Calculated properties

At the optB86b-vdW level, the Ag2PdY3(110) surface (P4/mmm) (film 10.0 angstroms in thickness) shows a N(E) within ~0.2 eV of EF of 0.843 states/eV per atom. According to hybrid DFT (HSE06), Ag3AuS2 (Ibam) has a lattice parameter a of 5.247 angstrom, a b of 12.67 angstrom, a c-axis length of 7.321 angstrom, a theoretical density of 7.981 g cm⁻³, an average nearest-neighbour interatomic distance of 2.475 angstrom and a min. internuclear distance of 2.361 angstrom. Experiment gives Ag3AuS2 (uytenbogaardtite, R-3c) a density of 8.3 g/cm³. At the HISS level, the NiY2Zn(110) surface (P4/mmm) (film 9.7 angstroms in thickness) shows a N(E) within ~0.2 eV of EF of 0.595 states/eV per atom. According to MACE-MPA-0 (machine-learned potential), the (110) surface of Co3Al2Si (P4/mmm) (7.9 Å film) has a surface energy σ of 1.72 J/m^2. According to PET-OMat-S (machine-learned potential), AsTe3Y4 (I4/mmm) has a bulk modulus B of 61 GPa. At the r2SCAN+SOC level, neutral Ag on the Sn site (Ag_Sn) (site 2 of 3) in AgAu3La2Sn4 (P-4m2) (30-site supercell) shows a N(E) within ~0.4 eV of EF of 0.357 states/eV per atom. According to DFT (r2SCAN), a neutral Sr vacancy defect (Vac_Sr) in BaSiSr (Pnma) (24-site supercell) has a mean outward relaxation of the nearest neighbours around the defect of 0.138 angstrom and a maximum host-atom displacement of 0.355 angstrom. According to DFT-PBEsol, a neutral Nb vacancy (site 1 of 5) in Nb14VSn (P4/mmm) (32-atom cell) has a N(E) within ~0.4 eV of EF of 1.148 states/eV per atom. According to DFT (r2SCAN), Br2CN2Pb2 (C2/m) has an average distance between Br and its 14 nearest neighbours of 3.580 angstrom. At the v2-sregTM level, Au12InSi (R-3) shows a N(E) within ~0.4 eV of EF of 0.268 states/eV per atom. According to TM, the Al3AuY4(110) surface (P4/mmm) (film 7.6 angstroms in thickness) has a computed band gap Eg of 0.00 eV. At the PBEsol+DMFT level, FeGa2Ir4Zn (P4/mmm) shows a largest screened d-shell local moment in the paramagnetic phase of 2.906 μ_B and a max. d-shell μ_inst of 3.052 μ_B. At the MACE-MPA-0 (machine-learned potential) level, Cr4Ga (I4/m) shows a V/N of 12.4 Å³ per atom. At the r2SCAN+SOC level, the Au3Ge2Sn2(001) surface (C2/m) (film 12.5 angstroms in thickness) shows a N(E) within ~0.2 eV of EF of 0.431 states/eV per atom. At the DFT-PBEsol level, a neutral O vacancy (next to 1 Cu and 3 Ga) in Cu2InGaO4 (P-3m1) (32-atom cell, from the pure elements) shows a formation enthalpy of 4.40 eV. At the DFT-PBEsol level, the Ag5Au6Ge(010) surface (C2/m) (film 4.3 angstroms in thickness) shows a N(E) within ~0.2 eV of EF of 0.428 states/eV per atom. At the DFT-PBEsol level, SiSrZn (P63/mmc) shows a V/N of 23.1 Å³ per atom. According to DFT (r2SCAN), the Co3Ni(111) surface (Pm-3m) (film 6.0 angstroms in thickness) has a total magnetic moment per atom of 1.56 μB per atom. At the SCAN level, cubic SrTiO3 (Pm-3m) shows a V/N of 12.0 Å³ per atom. As measured, SrTiO3 (Pm-3m) has a volume of 11.85 Å³/atom (diffraction). According to DFT-PBEsol, the GaPdRu2Sc4(11-20) surface (R-3m) (film 4.5 angstroms in thickness) has a surface energy σ of 1.50 J/m^2. At the PBEsol+SOC level, a (100) film of La3Pd (about 7 Å thick) shows a N(E) within ~0.2 eV of EF of 1.279 states/eV per atom. According to SOGGA, BaSb2 (I41/amd) has a computed band gap Eg of 0.00 eV. According to GAM, the HfZr2(001) surface (Cmcm) (film 12.7 angstroms in thickness) (remark: doubtful: it includes the strain energy of another functional's geometry) has a surface energy σ of 2.12 J/m^2. At the DFT (r2SCAN) level, Ir substituting for Rh (14-fold site) in Rh3NiAl4 (P4/mmm) (1 in 12) shows a N(E) within ~0.4 eV of EF of 0.340 states/eV per atom. At the optB88-vdW level, a (10-10) slab of NbP3Ta2 (thickness ≈ 10 Å, indexed as {11-20} in the underlying hexagonal cell, Ti substituted for the outermost Ta) shows a N(E) within ~0.2 eV of EF of 0.678 states/eV per atom. At the hybrid DFT (HSE06) level, a neutral Au-on-Ni antisite (next to 2 Au, 4 Ni and 6 Zn) in Ni6AuZn5 (P2/m) (24-atom cell) shows a N(E) within ~0.4 eV of EF of 0.233 states/eV per atom. At the PBEsol+D3(BJ) level, the Hg2MgTe3(010) surface (Imm2) (film 13.8 angstroms in thickness) (remark: doubtful: it includes the strain energy of another functional's geometry) shows a surface energy σ of 0.42 J/m^2. According to MACE-MPA-0 (machine-learned potential), Nb10CuRh (C2/m) has a θD from the mean sound velocity of 300.4 K. At the DFT-PBEsol level, GeLi4O4 (Cmcm) shows a V/N of 9.6 Å³ per atom. In experiments on it, the volume is 9.60 Å³/atom (diffraction). At the hybrid DFT (HSE06) level, PbSSeSn (Pm) shows a computed widest DOS gap near the Fermi level EF of 1.046 eV and a computed highest occupied to lowest unoccupied eigenvalue gap of 1.046 eV. At the DFT-PBEsol level, a neutral Ta vacancy in TaW2Mo (F-43m) (32-atom cell, from the pure elements) shows a formation enthalpy of 4.55 eV. At the DFT-PBEsol level, RuNi4Si10 (R-3m) shows a bulk modulus B of 163 GPa.